Computed values

[r2SCAN] NbRu2IrO8 (Imm2), at 10 GPa: volume = 10.5 Å³ per atom
[PBEsol] CaCd2Sb2 (P-3m1): volume = 27.7 Å³ per atom; vs measured: volume = 28.44 Å³/atom (diffraction)
[PBE] Cd₂SSe (P4/mmm): volume = 22.3 Å³ per atom
[PBEsol] calcium tantalum niobium oxide CaTaNb₂O₆ (Amm2), (100)-plane biaxial strain: -4.5%: volume = 11.7 Å³ per atom
[MACE-MPA-0 (machine-learned potential)] BaCaMg2Zn2 (Amm2): volume = 26.4 Å³ per atom
[PBE] Gd₂O₂Se (P3̄m1): volume = 18.3 Å³ per atom; vs measured: volume = 17.81 Å³/atom (diffraction)
[PBEsol] Pb₅Se₂Te₃ (C2/m): volume = 31.4 Å³ per atom
[PBEsol] lithium lead silicide Li₂PbSi (P6₃/mmc): volume = 21.7 Å³ per atom